{"compound": "RbTlIn2Cl4", "space_group": "P2/m", "system": "+3.6% biaxial strain in the (010) plane", "method": "r²SCAN", "energy relative to the unstrained cell [meV/atom]": 6.530, "mean in-plane stress, positive in tension [GPa]": 0.837}
{"compound": "Sn3Zn8GeO16", "space_group": "Cm", "method": "MACE-MPA-0 (machine-learned potential)", "shear modulus (Hill average) [GPa]": 44.71, "Young's modulus (Hill average) [GPa]": 121.2, "highest zone-centre vibration of the computed cell [cm⁻¹]": 662.0, "energy of mixing from Zn2GeO4 and Zn2SnO4 in the Imma structure [meV/atom]": 1.265, "Poisson's ratio (Hill average)": 0.355, "longitudinal speed of sound in a polycrystal [km/s]": 5.749}
{"compound": "SnZrHf", "space_group": "I4mm", "method": "LDA", "density of states within about 0.2 eV of the Fermi level [states/eV per atom]": 0.626, "mean Fermi velocity [10⁵ m/s]": 2.922}
{"compound": "tetragonal scheelite lutetium niobate", "method": "LDA", "hole mass (harmonic mean over directions) [m_e]": 2.004}
{"compound": "GaZn3", "space_group": "I4/mmm", "method": "PBEsol", "volume [Å³/atom]": 14.9}
{"compound": "Si10GeC", "space_group": "Cm", "method": "PET-OMat-S (machine-learned potential)", "formation energy [eV/atom]": 0.13}
{"compound": "Pd8TeS", "space_group": "P-4", "system": "-1.6% equibiaxial strain in (001)", "method": "PBEsol", "lowest optical phonon at the zone centre (negative if imaginary) [cm⁻¹]": 63.19}
{"compound": "aluminum nitride", "space_group": "P42/mnm", "system": "+1.5% uniaxial deformation along [110]", "method": "PBEsol+D3(BJ)", "computed smallest direct gap [eV]": 3.910, "experimental value": "AlN (F-43m): smallest direct gap 5.93 eV (film, spectroscopic ellipsometry)"}